Calculated properties

V4TiSi3 [No. 140]; r2SCAN (remark: doubtful: it includes the strain energy of another functional's geometry); energy of formation -0.6 eV per atom
Nb4NiSn [P4/mcc]; LAK (remark: doubtful: it includes the strain energy of another functional's geometry); energy of formation 0.0 eV per atom
LiBiSb7InTe14 [No. 6]; PBE+D3 (remark: doubtful: it includes the strain energy of another functional's geometry); energy of formation -0.2 eV per atom
Ba3SrSn4O12 [P-42m]; PW91 (remark: doubtful: it includes the strain energy of another functional's geometry); energy of formation -2.3 eV per atom
Al3In3Sb2P2As2 [No. 8]; PBEsol; energy of formation -0.2 eV per atom
ordered TiNCl0.5Br0.5 [No. 25]; r2SCAN+rVV10; energy of formation -1.8 eV per atom
ordered In0.25Ga0.5Al0.25P [No. 39]; PET-OMat-S (machine-learned potential); energy of formation -0.4 eV per atom
Au2SbAsO8 [No. 5]; MACE-MPA-0+D3(BJ) (machine-learned potential) (remark: doubtful: it relaxed to a cell whose proportions differ from the given one's by over 8%); energy of formation -0.8 eV per atom
Al12P9Sb2As [No. 8]; SevenNet-0 (machine-learned potential); energy of formation -0.5 eV per atom
GeSc2S4 [No. 119]; PW91 (remark: doubtful: it includes the strain energy of another functional's geometry); energy of formation -1.3 eV per atom
In3Ni2 [No. 164]; PET-OMat-S (machine-learned potential); energy of formation -0.2 eV per atom [measured: formation enthalpy -104 kJ/mol (at 298 K)]
Zn3Si2GeS9, free-standing 2D crystal; PBE+D3(BJ) (remark: doubtful: it includes the strain energy of another functional's geometry); energy of formation -0.5 eV per atom
BiGaSr3Ba3O2 [No. 115]; r2SCAN; energy of formation -1.5 eV per atom
CO2 [No. 152]; PBE; energy of formation -0.7 eV per atom
ilmenite TiNiO3 [No. 148]; PBE (remark: not the ground state; doubtful: it includes the strain energy of another functional's geometry); energy of formation -2.1 eV per atom [measured: formation enthalpy -1202.4 kJ/mol, or -2.4924 eV/atom (298 K)]
VSSe [No. 186]; LDA (remark: doubtful: it includes the strain energy of another functional's geometry); energy of formation -0.9 eV per atom
antiferrodistortive TiSrO3; LDA; energy of formation -3.5 eV per atom [measured: TiSrO3 (Pm-3m): formation enthalpy -1672.4 kJ/mol (298 K)]
ordered Ta0.5Nb0.5WMo [No. 38]; PBE (remark: doubtful: it includes the strain energy of another functional's geometry); energy of formation -0.1 eV per atom
wurtzite ZnS [No. 186]; PBEsol; energy of formation -0.8 eV per atom [measured: ZnS (phase not stated): formation enthalpy -48.5 kcal/mol (298 K)]
CuCoGeSi [No. 31]; SevenNet-0 (machine-learned potential); energy of formation -0.2 eV per atom
FeMnCaAs2 [No. 119]; SevenNet-l3i5 (machine-learned potential) (remark: doubtful: it relaxed to a cell whose proportions differ from the given one's by over 8%); energy of formation -0.6 eV per atom
CoTi [Pm-3m]; PET-OMat-S (machine-learned potential); energy of formation -0.4 eV per atom [measured: formation enthalpy -82.6 kJ/mol (298 K, direct synthesis calorimetry)]
ordered Mg0.75Cd0.25O [No. 156]; AM05; energy of formation -2.2 eV per atom
Fe3NiAs8 [P2/m]; PBE; energy of formation -0.3 eV per atom
Hf2ZrS4Se2 [Cm]; r2SCAN+D3(BJ); energy of formation -1.8 eV per atom
ordered Ge0.5Si0.5O2 [No. 20]; LDA (remark: doubtful: it includes the strain energy of another functional's geometry); energy of formation -2.5 eV per atom
ordered In0.75Ga0.25P [No. 215]; PBEsol; energy of formation -0.2 eV per atom
AlGa2N3 [No. 71]; PET-OMat-S (machine-learned potential); energy of formation -0.4 eV per atom
Ga2Ta6ZnBe [No. 38]; PBEsol; energy of formation -0.2 eV per atom
Hf2P2S [No. 164]; PET-OMat-S+D3(BJ) (machine-learned potential); energy of formation -0.9 eV per atom
GaAu [No. 62]; PBE; energy of formation -0.2 eV per atom
Nb3Co8Al [C2/m]; RPBE (remark: doubtful: it includes the strain energy of another functional's geometry); energy of formation -0.2 eV per atom